HfCuGe2 in P4/nmm
functional: r2SCAN meta-GGA
cell volume per atom: 16.1 Å³ per atom

BaTa8O14 in Pbam
functional: r2SCAN meta-GGA
cell volume per atom: 12.4 Å³ per atom

NaCl-type ThGe
functional: r2SCAN meta-GGA
cell volume per atom: 28.3 Å³ per atom
measured: volume 27.72 Å³/atom (diffraction)

CaCu(SeO3)2 in C2/c
functional: r²SCAN+U
cell volume per atom: 14.2 Å³ per atom